Simulation summary

At the r²SCAN level, Na2Hf5Sn2B8 (space group P-3m1) shows an average volume per atom of 14.0 A^3/atom.
According to r²SCAN, scheelite-type NaReO$_{4}$ has an average volume per atom of 13.8 A^3/atom.
At the r2SCAN+rVV10 level, PbCdTeO$_{6}$ (space group P312) shows an average volume per atom of 13.3 A^3/atom.
At the r²SCAN level, Ti$_{4}$CN$_{3}$ (space group Pm-3m) shows an average volume per atom of 9.6 A^3/atom.
According to r²SCAN, W$_{2}$AlGeSi$_{2}$ (space group P4mm) has an average volume per atom of 14.2 A^3/atom.
At the HSE level, Cu$_{2}$AlBSe$_{4}$ (space group I-4) shows an average volume per atom of 19.4 A^3/atom.
At the r²SCAN level, NiAuPb$_{3}$ (space group P2$_{1}$/m) shows an average volume per atom of 24.1 A^3/atom.
At the r²SCAN level, Pr₃ErO₆ (space group No. 148) shows an average volume per atom of 16.9 A^3/atom.
According to r²SCAN, Ti$_{2}$IrAg$_{2}$ (space group I4/mmm) has an average volume per atom of 16.3 A^3/atom.
At the HSE06+D3 level, RbNaLiCuTe$_{2}$ (space group P4mm) shows an average volume per atom of 24.9 A^3/atom.
Experiment gives BiSe (Fm-3m) a volume of 26.87 Å³/atom (diffraction). At the r2SCAN+D4 level, nevskite (BiSe) (space group P-3m1) shows an average volume per atom of 30.4 A^3/atom.
According to r2SCAN+rVV10, KBaPdTaO$_{6}$ (space group R3m) has an average volume per atom of 12.8 A^3/atom.
Experiment gives CoS2 (Pa-3) a volume of 14.16 Å³/atom (295 K, diffraction). According to r2SCAN+rVV10, CoS$_{2}$ (space group P4$_{2}$/nmc) has an average volume per atom of 19.2 A^3/atom.
At the r²SCAN level, Rb$_{3}$AsSe$_{4}$ (space group Pnma) shows an average volume per atom of 35.2 A^3/atom.
At the r²SCAN level, Sn$_{5}$O$_{6}$ (space group C2/c) shows an average volume per atom of 17.9 A^3/atom.
Experiment gives InVO4 (Cmcm) a volume of 13.53 Å³/atom (diffraction). According to HSE, InVO$_{4}$ (space group Cmcm) has an average volume per atom of 13.6 A^3/atom.
According to r²SCAN, Y$_{2}$Hf$_{2}$O$_{7}$ pyrochlore has an average volume per atom of 13.0 A^3/atom.
At the r²SCAN level, Mg$_{7}$Be$_{16}$N$_{15}$ (space group C2/m) shows an average volume per atom of 7.6 A^3/atom.
At the r²SCAN level, Eu$_{2}$BeSi$_{3}$ (space group P6$_{3}$/mmc) shows an average volume per atom of 20.3 A^3/atom.
At the r2SCAN+rVV10 level, GaTeI (space group Pnma) shows an average volume per atom of 34.9 A^3/atom.
According to r²SCAN, KCr$_{24}$S$_{36}$ (space group P-3m1) has an average volume per atom of 20.5 A^3/atom.
According to r²SCAN, MoOsSi (space group Pnma) has an average volume per atom of 14.2 A^3/atom.
At the r²SCAN level, ScS$_{2}$ (space group Immm) shows an average volume per atom of 19.4 A^3/atom.
According to r2SCANh, Ag$_{23}$InBAs$_{7}$S$_{32}$ (space group Cm) has an average volume per atom of 22.2 A^3/atom.